| formula | symmetry | method | modulus of rigidity (G) [GPa] | Young's modulus E [GPa] | lateral contraction ratio ν | mass density [g/cm³] | bulk modulus B [GPa] | A^U | experiment |
|---|---|---|---|---|---|---|---|---|---|
| Y3Mg3RhCuGa | P-6 | r2SCAN | 29.7 | 77.9 | 0.31 | 4.93 | 67.9 | 1.1 | - |
| Hf5TaSi4 | P4/m | r2SCAN | 112 | 274 | 0.22 | 11.2 | 161 | 0.29 | - |
| MnB2 | Pmmn | r2SCAN | 215 | 500 | 0.16 | 5.43 | 244 | 0.51 | MnB2 (P6/mmm): density 5.344 g/cm³ (X-ray), bulk modulus 169.9 GPa (powder, X-ray diffraction in a diamond anvil cell) |
| ScPt2Sn | Cmcm | r2SCAN | 47.4 | 128 | 0.35 | 12.4 | 138 | 1.0 | - |
| BaMg2Ir2 | I4/mmm | r2SCAN | 35.4 | 91.8 | 0.30 | 8.56 | 74.2 | 0.18 | - |
| HfZn2In | P4/mmm | r2SCAN | 64.8 | 162 | 0.25 | 9.93 | 106 | 0.13 | - |
| FeRh7 | Fm-3m | r2SCAN | 147 | 373 | 0.27 | 11.8 | 265 | 0.41 | - |
| Li2Nb4O11 | C2/c | r2SCAN | 52.4 | 141 | 0.34 | 4.54 | 144 | 3.1 | - |
| RhTe2S6 | C2/m | r2SCAN+rVV10 | 14.7 | 38.5 | 0.31 | 4.49 | 27.2 | 3.4 | - |
| β-CdC2O4 | - | r2SCAN | 27.2 | 69.7 | 0.28 | 4.03 | 41.5 | 4.5 | - |
| C6H2CaO4S | Pbcm | r2SCAN+rVV10 | 15.0 | 41.1 | 0.37 | 2.12 | 45.3 | 2.3 | - |
| LaCuGaAl | R3m | r2SCAN | 46.9 | 116 | 0.24 | 5.88 | 73.9 | 1.1 | - |
| Sc2AlCrS6 | R3 | r2SCAN | 41.2 | 108 | 0.31 | 3.14 | 92.0 | 0.10 | - |
| Ba3Bi | P2_1/m | r2SCAN+rVV10 | 8.7 | 21.8 | 0.25 | 4.89 | 14.2 | 1.1 | - |
| LaY4P5 | Immm | r2SCAN | 59.4 | 145 | 0.22 | 4.50 | 86.2 | 0.38 | - |
| SrPd6Sn4 | P-6m2 | r2SCAN | 23.7 | 66.5 | 0.40 | 9.23 | 113 | 0.26 | - |
| Ti6MnIn2 | P-62m | r2SCAN | 54.1 | 137 | 0.27 | 5.87 | 98.7 | 0.08 | - |
| BaTi2As2O | P4/mmm | r2SCAN | 41.6 | 106 | 0.28 | 5.47 | 74.7 | 0.98 | - |
| Li4Al3Ge3O12Br sodalite | - | r2SCAN | 30.1 | 76.6 | 0.27 | 3.08 | 55.6 | 0.67 | - |
| Lu2Hf2O7 | C2/m | r2SCAN | 29.5 | 81.6 | 0.39 | 7.92 | 106 | 9.6 | Lu2Hf2O7 (disordered fluorite, Fm-3m): density 9.4 g/cm³ (approximate value) |
| TiCoPtCu | Pmmm | r2SCAN | 92.2 | 235 | 0.28 | 11.7 | 173 | 0.83 | - |
| Ta6Co16Si7 G phase | - | r2SCAN | 141 | 355 | 0.26 | 10.7 | 244 | 0.00 | - |
| NiP | Pbca | r2SCAN | 79.1 | 204 | 0.29 | 5.96 | 163 | 0.35 | - |
| Ca3Cu2Sn2P4 | P-3m1 | r2SCAN+rVV10 | 35.8 | 87.0 | 0.22 | 4.25 | 45.7 | 0.95 | - |
| Y2Pt9Bi | P4/mmm | r2SCAN | 59.0 | 160 | 0.36 | 17.1 | 186 | 0.33 | - |
| WPt3Cu2 | P4/mmm | r2SCAN | 95.5 | 252 | 0.32 | 17.6 | 235 | 0.72 | - |
| LaBi2O4I | P4/mmm | r2SCAN | 35.2 | 89.7 | 0.27 | 7.89 | 60.4 | 1.3 | - |
| Rh5CuIn6 | P2/m | r2SCAN | 50.8 | 137 | 0.35 | 10.6 | 156 | 1.5 | - |
| Sr2Ca(PO4)2 | R-3m | r2SCAN | 50.9 | 131 | 0.28 | 4.18 | 101 | 0.26 | - |
| La3Zn2Si4 | C2/m | r2SCAN | 65.9 | 158 | 0.20 | 5.53 | 85.2 | 0.17 | - |
| Ru5AuAl6 | Immm | r2SCAN | 120 | 303 | 0.26 | 8.83 | 209 | 0.02 | - |
| In2Se3 | R-3 | r2SCAN+rVV10 | 20.8 | 54.7 | 0.31 | 5.95 | 48.4 | 0.61 | In2Se3 (beta' (monoclinic, layered), C2/m): bulk modulus 41.7 GPa (powder, synchrotron XRD in diamond anvil cell); In2Se3 (orthorhombic): density 5.67 g/cm³ |